DFT results

Crystal, Space group, Case, Method, Remark, V/N [Å3/atom], experiment
Li2VNbO6, P4/m, -, r2SCAN meta-GGA, -, 10, -
Li3Pd, I4/mmm, -, DFT (PBEsol), -, 14, Li3Pd (Fm-3m): volume 14.80 Å³/atom (diffraction)
Ni2In-type dicobalt germanide, -, -, DFT (PBE), -, 12, -
Cd4SnS3Te2, I4mm, -, PET-OMat-S (machine-learned potential), -, 25, -
CoPt2Cu2, R3m, -, EAM (force field), -, 13, -
MgCuP, Pnma, -, DFT (PBEsol), -, 14, -
ZrSi5C4Ge2, Pmm2, -, GFN1-xTB (tight binding), doubtful: it relaxed to a cell whose proportions differ from the given one's by over 8%, 15, -
SnGe2Se3, C2/m, -, MACE-MPA-0 (machine-learned potential), -, 24, -
Zr2CN, P4/mmm, -, DFT (PBE), -, 13, -
indium nitride, -, -, DFT-LDA, -, 15, volume 15.39 Å³/atom (diffraction)
palladium, -, -, r2SCAN meta-GGA, -, 15, volume 14.71 Å³/atom (diffraction)
SiGe, R-3m, -, PET-MAD-S 1.6 (machine-learned potential), -, 21, -
Mn2NiZn, P4/mmm, -1% uniaxial strain along [100], DFT (PBE), -, 13, -
Hf2N2O, C2/c, (001)-plane biaxial strain: -1%, r2SCAN meta-GGA, -, 12, -
Sn2GeTe3, P-3m1, -, PET-OMAD-S (machine-learned potential), -, 29, -
Sn2S2SeTe, P3m1, -, optB88-vdW, -, 27, -